First-principles data

A neutral vacancy on the Bi sublattice (site 3 of 3) in bismuth sulfide [P-1] (30 atoms/cell) was studied in r2SCAN+D4 (remark: doubtful), where its net spin magnetic moment per cell equals 0.475 μ_B and its largest atomic spin magnetic moment equals 0.062 μ_B.
Co2Fe(0 0 1) [C2/m] (d_slab = 4.0 Å) was studied in WC, where its net magnetization equals 2.16 Bohr magnetons per atom.
Within SevenNet-0 (machine-learned potential), B6CrHf2 [P6/mmm] is found to have a formation energy from the elements of -0.79 eV/atom.
Within HSE06, LiNaPb2Br6 [R3] is found to have a volume of 32.1 Å³/atom.
Within MS1, an As dopant on a Ge site in Ge4IrRh [Fddd] (1 of 16 replaced) is found to have a density of states within about 0.4 eV of the Fermi energy of 0.357 states/eV per atom.
Within r2SCAN+D3(BJ)-ATM+SOC, a Ga dopant on an Al site (3-fold site) in Al5BaInSr4 [P-6m2] (1 of 20 replaced) is found to have a substitutional energy of -0.55 eV.
Within r²SCAN, a neutral H interstitial defect in Cu2Ge4NbV [P4mm] (32 atoms/cell) is found to have a density of states within about 0.4 eV of the Fermi energy of 0.277 states/eV per atom.
Within DD-r2SCANH, Bi4Pb7Se13 [P-1] is found to have a calculated largest E_g near the Fermi energy of 1.058 eV and a calculated energy of the lowest unoccupied state relative to the highest occupied state of 1.058 eV. In the lab, Bi4Pb7Se13 (C2/m) shows an optical gap of 0.23 eV (at an unstated temperature, by diffuse reflectance).
A neutral vacancy on the Al sublattice in Al2MoTi3 [P-3m1] (54 atoms/cell) was studied in r²SCAN, where its density of states within about 0.4 eV of the Fermi energy equals 0.575 states/eV per atom.
A neutral In vacancy (site 4 of 5) in In5Ga2As2Sb5 [R3m] (42-atom cell, from the pure elements) was studied in LDA (remark: doubtful: it includes the strain energy of another functional's geometry), where its formation energy equals 2.42 eV.
Within HSE06, AuLa2Ni3Pd3 [Cm] is found to have a calculated energy gap of 0.00 eV.
Within MACE-MPA-0 (machine-learned potential), La2Pd2Te [P4/mbm] is found to have a single-crystal elastic constant C44 of 14.95 GPa, a ν_VRH of 0.371, a polycrystalline longitudinal sound velocity of 3.137 km/s, a shear sound speed (polycrystalline) of 1.418 km/s and a Debye temperature from elastic constants of 161.3 K.
Within PBEsol, a Cu dopant on a Zn site in AgZn2Zr [P4/mmm] (1 of 16 replaced) is found to have a density of states within about 0.4 eV of the Fermi energy of 0.565 states/eV per atom.
Within optB86b-vdW, a 2D form of AcBrFI [R3m] (3L) (remark: doubtful) is found to have a valence band maximum below the vacuum level of 6.61 eV.
Within HSE06, W substituting for Mo in Cu2MoSe4 [I-42m] (1 in 5) (remark: doubtful: it includes the strain energy of another functional's geometry) is found to have a substitutional energy of 0.09 eV.
Within LDA, Au2RhZn3(1 1 0) [P4/mmm] (d_slab = 6.4 Å) is found to have a WF of 4.93 eV.
Within PBEsol, FePt4Zn(1 1 0) [P4/mmm] (d_slab = 7.7 Å) is found to have a net magnetization of 0.63 Bohr magnetons per atom.
Within rVV10, a neutral H interstitial in TiPtSe3Te [P3m1] (24-atom cell, from the pure elements) is found to have a formation energy of 0.84 eV.
Within PET-OMat-S+D3(BJ) (machine-learned potential), Cl substituting for Se in Zn7S4Se3 [R3] (1 in 6) is found to have a substitutional energy of 0.33 eV.
Within SevenNet-l3i5 (machine-learned potential), Ti2B [C2/m] is found to have a volume of 13.0 Å³/atom.
Within HSE06, Al2CoHf(0 0 1) [Cmcm] (d_slab = 16.5 Å) (remark: doubtful: it includes the strain energy of another functional's geometry) is found to have a γ_surf of 2.19 J/m2.
A neutral Hf-on-Al antisite (site 2 of 2) in Hf12ZrAl3 [P4/mmm] (32-atom cell) was studied in r²SCAN, where its average outward displacement of the defect's nearest neighbors equals 0.026 Å and its greatest distance moved by any host atom equals 0.079 Å.
Within r2SCAN+D3(BJ)-ATM, Cu2MgPtSc4 [R-3m] is found to have a density of states within about 0.2 eV of the Fermi energy of 0.707 states/eV per atom.
Bi7La3 [Cmmm] was studied in PET-MAD-S 1.6 (machine-learned potential), where its volume equals 31.8 Å³/atom.